| crystal | symmetry | system | functional | result | experiment |
|---|---|---|---|---|---|
| CuAuGe | Pmm2 | - | r²SCAN | average volume per atom 17.4 Å3/atom | - |
| HfInBiSe | P-3m1 | - | r2SCAN+rVV10 | magnetic moment 0.00 μB/atom | - |
| LiCoF$_4$ | I4$_1$md | - | r2SCAN+U | average volume per atom 10.5 Å3/atom | LiCoF4 (P21/c): volume = 10.61 Å³/atom (diffraction) |
| V$_2$Mn$_3$Ge | P6$_3$/mmc | - | r²SCAN | formation energy per atom -0.08 eV/atom | - |
| TiMo(110) slab | Pm-3m | - | r²SCAN | WF 4.61 eV | - |
| Ca$_2$PdZrO$_6$ | R3 | - | r²SCAN | magnetic moment 0.00 μB/atom | - |
| Ag2Hg2GeO5 | P1 | - | r2SCAN+rVV10 | magnetic moment 0.00 μB/atom | - |
| SnTaO$_4$ | C2 | - | r2SCAN+rVV10 | ρ 7.91 g cm⁻³; signed distance to the hull of all other phases (positive above) 74 meV atom⁻¹; E$_{coh}$ 6.38 eV/atom | - |
| GeTa$_2$Te$_6$ | C2/m | - | r2SCAN+rVV10 | formation energy per atom -0.21 eV/atom | - |
| Cs$_{15}$NaAu$_{16}$ | Fm-3m | - | r²SCAN | average volume per atom 37.9 Å3/atom | - |
| SbC2N2F5 | Cmcm | - | r2SCAN+rVV10 | magnetic moment 0.00 μB/atom | - |
| Ba$_3$FeTiN$_4$ | C2/c | - | r²SCAN | magnetic moment 0.00 μB/atom | - |
| ScGaO | P-3 | - | r²SCAN | ρ 5.12 g cm⁻³; signed distance to the hull of all other phases (positive above) 83 meV atom⁻¹; E$_{coh}$ 5.52 eV/atom; DOS at E$_F$ 0.13 per eV per atom | - |
| Cs$_2$Co$_2$O$_5$ | Cmcm | - | r²SCAN | formation energy per atom -1.33 eV/atom | - |
| Rb3S2F | R-3c | - | HSE06 | calculated bandgap energy 3.02 eV | - |
| Mo$_5$Si$_2$ | Pmmm | - | r²SCAN | calculated bandgap energy 0.00 eV | - |
| SrMnGa2O6 | P42/mmc | - | r2SCAN+U | largest atomic magnetic moment 2.57 μB; magnetization 0.00 T; energetic preference for ferromagnetism over the lowest-lying alternative ordering -11 meV per magnetic atom | - |
| rock-salt CrSe | Fm-3m | - | r²SCAN | largest atomic magnetic moment 3.62 μB; magnetization 0.00 T; Fermi-level spin polarization magnitude 0.00 %; energetic preference for ferromagnetism over the lowest-lying alternative ordering -14 meV per magnetic atom | CrSe (P63/mmc): ordered moment = 2.9 μB (powder, for Cr, in the basal plane, neutron diffraction) |
| TaNb2 | I4/mmm | (105) surface | r²SCAN | WF 4.10 eV | - |
| ScTiMn$_3$Ge | P6$_3$mc | - | PBEsol | magnetic moment 0.00 μB/atom | - |
| Tc5RuSb | Pbcm | no spin | r²SCAN | formation energy per atom 0.01 eV/atom | - |
| copper titanate | P1 | - | r2SCAN+U | calculated min. direct gap 1.28 eV | - |
| NbO$_2$I | Pnma | - | r²SCAN | ε$_∞$ (r2SCAN) 6.14 | - |
| Na$_2$OsNbO$_6$ | P2$_1$/c | - | HSE06 | calculated bandgap energy 0.73 eV | - |